Calculated properties

HSE gives ordered Mg₀.₂₅Cd₀.₇₅Te (P3m1, trigonal) an energy of formation of -0.71 eV/atom.

TM predicts that HgSnCl6 (R-3) has an energy of formation of -0.91 eV/atom.

Measurements on LaNi3Cu2 (P6/mmm) find a formation enthalpy of -128.3 kJ/mol, or -0.2216 eV/atom (298 K). r2SCAN+rVV10 gives LaNi₃Cu₂ (P6/mmm, hexagonal) an energy of formation of -0.21 eV/atom.

r²SCAN predicts that ordered PbMnS₁.₅Te₀.₅ (Pm, monoclinic) (remark: not the ground state) has an energy of formation of -0.71 eV/atom.

GGA-PBEsol predicts that Ga₆PAs₄Sb (P3m1, trigonal) has an energy of formation of -0.26 eV/atom.

WC predicts that In₄Al₂PN₅ (P3m1, trigonal) (remark: doubtful: it includes the strain energy of another functional's geometry) has an energy of formation of -0.37 eV/atom.

r²SCAN gives CaIn₃Zn (I4mm, tetragonal) an energy of formation of -0.34 eV/atom.

HSE gives HfTa₂Ru₃ (P4/mmm, tetragonal) (remark: doubtful: it includes the strain energy of another functional's geometry) an energy of formation of -0.62 eV/atom.

HSE gives HfPt2Ge3 (Pm) an energy of formation of -0.40 eV/atom.

HSE predicts that Co₃PtSi₄ (R3, rhombohedral) (remark: doubtful: it includes the strain energy of another functional's geometry) has an energy of formation of -0.34 eV/atom.

r²SCAN predicts that Ti2VBi (P4/mmm) has an energy of formation of -0.07 eV/atom.

GGA-PBEsol gives IrCu₈ (I4/mmm, tetragonal) an energy of formation of 0.05 eV/atom.

r²SCAN predicts that K₃MgZnBiO₆ (C2, monoclinic) has an energy of formation of -1.70 eV/atom.

GGA-PBEsol gives Ba₂AuP (Fm3̄m, cubic) an energy of formation of -0.89 eV/atom.

In the lab, TiAl (P4/mmm) shows a formation enthalpy of -70.2 kJ/mol. AM05 predicts that TiAl (Cm) (remark: doubtful: it includes the strain energy of another functional's geometry) has an energy of formation of -0.32 eV/atom.

MS-PBEl predicts that ordered Ru₂Ge₀.₅Si₀.₅ (P4/mmm, tetragonal) has an energy of formation of 0.12 eV/atom.